At the HSE06@PBE level, Ga3AlN4 (P-43m) (-1% uniaxial strain along [111]) shows a calculated minimum direct energy gap of 3.650 eV. Experimentally, Ga3AlN4 (alloy, P63mc) has a band gap of 3.95 eV (film, 106 nm, 300 K, spectroscopic ellipsometry).
At the PBEsol level, Ga4 In1 N6 Y1 (P3m1) shows a me* of 0.14 m0.